1. FeCa$_2$SbO$_6$ in P2$_1$/m: PBEsol (remark: not the ground state) net magnetic moment μ 0.49 μ_B/atom
2. ordered MoS$_{1.5}$Se$_{0.5}$, isolated sheet, under an in-plane biaxial strain of +2%: PBEsol (remark: doubtful) ionization energy 5.92 eV
3. VNb$_3$O$_8$ in Cmmm, -1% uniaxial strain parallel to [010]: PBEsol (remark: not the ground state) mean density of states in a window of roughly ±0.4 eV centred on E$_F$ 0.483 states/eV per atom, spin polarisation near the Fermi level 27.41 %, E(ε) − E(0) 1.185 meV/atom, σ (uniaxial, tension positive) -3.578 GPa
4. ordered Hf$_{0.25}$Ti$_{0.75}$N in P4/mmm: GFN1-xTB (tight binding) atomic volume 9.5 Å3/atom
5. SnTiSe$_4$ in P2/m, ε$_{biax}$ = -2% in the (100) plane: PBE+D3(BJ) atomic volume 22.9 Å3/atom
6. PbCd3Se2Te2 in Pm: HSE06@PBE calculated E$_g$ 1.50 eV
7. CaK$_2$H$_2$Br$_2$ in P4/mmm: PBE+D3(BJ) (remark: without LO-TO splitting) top zone-centre optical mode 1107 cm⁻¹
8. RuRe in P3m1: PBEsol a 2.726 Å, c lattice constant 21.66 Å, ρ$_{calc}$ 17.11 g cm⁻³, avg. NN distance r$_{NN}$ 2.662 Å, minimum distance from Re to its nearest neighbors 2.642 Å, longest Re–X distance (X = first-shell neighbor) 2.740 Å
9. CuF in F-43m: r²SCAN ρ$_{calc}$ 5.002 g cm⁻³, avg. NN distance r$_{NN}$ 2.072 Å, a 4.786 Å, shortest Cu nearest-neighbor distance 2.072 Å
10. Sc$_2$YN$_3$ in P$\bar{3}$m1, external pressure of 3 GPa: PBE a 3.269 Å, c lattice constant 16.01 Å, ρ$_{calc}$ 4.949 g cm⁻³, avg. NN distance r$_{NN}$ 2.296 Å, minimum distance from Y to its nearest neighbors 2.376 Å, longest Y–X distance (X = first-shell neighbor) 2.377 Å
11. lithium metatantalate (LiTaO$_3$) in P4/mbm: SevenNet-l3i5+D3(BJ) (machine-learned potential) atomic volume 11.4 Å3/atom; vs measured: LiTaO3 (R3c): volume 10.57 Å³/atom (293 K, diffraction)
12. Ti$_2$ZrHfN$_4$ in Pmmm, ε$_{biax}$ = +1.6% in the (010) plane: PBEsol longest Zr–X distance (X = first-shell neighbor) 2.254 Å, strain perpendicular to the (010) plane -0.700 %